Simulation summary

- cadmium oxide [#160], [0001] axis strained uniaxially by +1%: PET-OMat-S+D3(BJ) (machine-learned potential) (remark: without LO-TO splitting) highest Γ-point phonon frequency 447 cm-1; vs experiment: unstrained CdO (rocksalt, Fm-3m): highest zone-centre phonon = 262 cm⁻¹ (infrared measurements)
- Nb5Ni [Cmmm], +1% biaxial strain in the (001) plane: MACE-MPA-0 (machine-learned potential) (remark: without LO-TO splitting) highest Γ-point phonon frequency 205 cm-1